First-principles data

1. RbAgSc<sub>2</sub>S<sub>4</sub> [P-6m2], on the lattice of RbKSc2S4: HSE06+BSE index of refraction at 589 nm (excitons included) 2.800
2. Ge2PtS6 [C2/m]: r2SCAN+rVV10 V/N 20 Å³/atom
3. Ga<sub>5</sub>NP<sub>4</sub> [Imm2]: LDA (remark: doubtful: it includes the strain energy of another functional's geometry) formation energy from the elements -0.4 eV atom⁻¹
4. D022 VPt<sub>3</sub>, -0.75% uniaxial strain along [110]: GGA-PBEsol total magnetic moment per atom 0.1 Bohr magnetons per atom; vs measured: unstrained VPt3 (I4/mmm): saturation moment per atom = 0.025 μB (4.2 K, high-field magnetization to 150 kOe)
5. Ti2Nb2N3 [I4/mmm]: r²SCAN 300 K lattice-scattering resistivity in the basal plane 32.31 μΩ cm, phonon-induced electrical resistivity in the c direction at room temperature 37.05 μΩ cm, λ<sub>ep</sub> 0.673, 300 K electron mean free path 3.454 nm
6. ScTi [P-6m2], 1 + 1 superlattice: GGA-PBEsol B<sub>0</sub> 82 GPa
7. ordered Mg<sub>0.5</sub>Hg<sub>0.5</sub>O [R-3m], at 16 GPa: HSE calculated smallest direct gap 3.426 eV
8. NaScS<sub>2</sub> [R-3m], on the lattice of NaAlS2: evGW0@r2SCAN calculated smallest direct gap 4.396 eV
9. VIr<sub>3</sub> [Pm-3m], +3% uniaxial strain along [001], other dimensions held: r²SCAN (remark: without LO-TO splitting) maximum zone-center phonon frequency (no LO-TO splitting) 175 cm-1
10. LaZrNi<sub>2</sub>Ge<sub>2</sub> [P-3m1]: MACE-MPA-0 (machine-learned potential) Hill shear modulus 53.42 GPa, Hill-averaged Young's modulus 136.3 GPa, elastic tensor component C<sub>11</sub> 206.6 GPa, elastic tensor component C<sub>12</sub> 72.04 GPa, elastic tensor component C<sub>13</sub> 57.61 GPa, elastic tensor component C<sub>33</sub> 141.9 GPa
11. Ti<sub>2</sub>Pd<sub>3</sub>Ag [P4mm], on the lattice of Hf2Pd3Ag: r²SCAN ρ<sub>0λ</sub> along c 27.39 10⁻¹⁶ Ω m²
12. SrYInSnO<sub>6</sub> [R3]: r²SCAN ε(0) 13
13. Mg<sub>2</sub>Nb<sub>2</sub>O<sub>7</sub> [C2/m]: GGA-PBEsol V/N 13 Å³/atom
14. ZrPt<sub>2</sub>S<sub>3</sub>Se<sub>3</sub> [P3m1]: rVV10 V/N 22 Å³/atom
15. BeZn<sub>3</sub>S<sub>2</sub>Se<sub>2</sub> [Amm2]: r²SCAN softest optical mode frequency at q = 0 (negative if unstable) 64.02 cm-1, mean κ<sub>lat</sub> (T = 300 K) 13.62 W m⁻¹ K⁻¹, orientation-averaged phonon thermal conductivity at room temperature for isotopically pure material 14.29 W m⁻¹ K⁻¹
16. ScBiO4 [Cmmm]: HLE17 electron band mass 0.26 m_e
17. Ca<sub>3</sub>AsBrCl<sub>2</sub> [P4/mmm]: GAM Θ<sub>D</sub> (elastic) 306.9 K
18. Cu<sub>2</sub>B<sub>2</sub>S<sub>3</sub>Se [C2], +2% biaxial strain in the (001) plane, other dimensions held: mBJ calculated electronic band gap 2.2 eV
19. Ca<sub>2</sub>PI [P-3m1]: r²SCAN formation energy from the elements -1.6 eV atom⁻¹
20. RuPd<sub>2</sub>NiGe<sub>2</sub> [P-4m2], +0.5% uniaxial strain along [001]: GGA-PBEsol V/N 14 Å³/atom
21. Zn4HfSn3O12 [P-1]: GGA-PBEsol Θ<sub>D</sub> (elastic) 500.8 K
22. Y2PtN2 [I4/mmm]: GGA-PBEsol elastic tensor component C<sub>33</sub> 408.8 GPa, elastic tensor component C<sub>44</sub> 67.15 GPa, basal-plane ρλ 51.51 10⁻¹⁶ Ω m², isotropic Poisson ratio (VRH) 0.264, longitudinal wave speed c<sub>L</sub> in a polycrystal 5.671 km s⁻¹, polycrystalline transverse sound velocity 3.212 km s⁻¹
23. AgCuIn<sub>2</sub>Te<sub>4</sub> [I-4], at 4 GPa: r²SCAN V/N 30 Å³/atom
24. Al<sub>2</sub>Si<sub>2</sub>AsP [Cm]: GGA-PBEsol (remark: doubtful) ε(0) 12